First-principles data

Sn₄AlHg₃ [Cmmm, no. 65] was studied in r2SCAN (remark: doubtful: it relaxed to a cell whose proportions differ from the given one's by over 8%), where its DOS within ~0.2 eV of EF equals 0.487 states/eV per atom.
Within LDA, SrAu3Al2 [P6/mmm] (remark: doubtful) is found to have a DOS within ~0.2 eV of EF of 0.370 states/eV per atom.
Within LDA, SnTaHfSe₆ [Cm, no. 8] is found to have a DOS within ~0.2 eV of EF of 0.270 states/eV per atom.
Fe₂V [Fd3̄m, no. 227] was studied in PBEsol (remark: doubtful), where its DOS within ~0.2 eV of EF equals 1.280 states/eV per atom, its spin polarization near EF equals -0.27 %, its G_VRH equals 123.4 GPa, its E_VRH equals 312.6 GPa, its C11 equals 362.8 GPa and its C12 equals 153.9 GPa.
NiCa₂Ge₂ [C2/m, no. 12] was studied in LDA, where its DOS within ~0.2 eV of EF equals 0.511 states/eV per atom.
Within PBEsol, Co₂Cr [Cmcm, no. 63] (-1% biaxial strain in the (001) plane) is found to have a DOS within ~0.2 eV of EF of 1.105 states/eV per atom, an energy relative to the unstrained structure of 3.959 meV per atom and a mean in-plane stress σ∥ (positive = tensile) of -6.464 GPa.
TaMoS2Se2 [R3m] was studied in vdW-DF-cx, where its DOS within ~0.2 eV of EF equals 0.440 states/eV per atom.
Within v2-sregTM, VSe [P6₃/mmc, no. 194] (-1.2% biaxial strain in the (10-10) plane) (remark: not the ground state) is found to have a DOS within ~0.2 eV of EF of 0.421 states/eV per atom, an average electron speed at the Fermi level of 3.198 10⁵ m/s, a spin polarization near EF of 10.37 % and a maximum local spin moment of 2.413 μB.
Within LDA, La₂NaSe₃ [P3̄m1, no. 164] is found to have a DOS within ~0.2 eV of EF of 0.330 states/eV per atom.
AlRhIrMg [F4̄3m, no. 216] (+3% biaxial strain in the (001) plane, other dimensions held) was studied in LDA, where its DOS within ~0.2 eV of EF equals 0.282 states/eV per atom, its average electron speed at the Fermi level equals 8.841 10⁵ m/s, its energy relative to the unstrained structure equals 32.64 meV per atom and its mean in-plane stress σ∥ (positive = tensile) equals 12.04 GPa.
Within HSE06, Al₃Np [Pm3̄m, no. 221] (remark: not the ground state) is found to have a DOS within ~0.2 eV of EF of 0.701 states/eV per atom, a spin polarization near EF of 61.93 % and a maximum local spin moment of 3.248 μB. As measured, it has an ordered moment of 1.3 μB (polycrystal, for Np, neutron diffraction and 237Np Mössbauer spectroscopy).
Within LDA, Pd₅Co [R32, no. 155] (-3% biaxial strain in the (0001) plane) is found to have a DOS within ~0.2 eV of EF of 1.320 states/eV per atom, a spin polarization near EF of -51.27 % and a maximum local spin moment of 2.062 μB.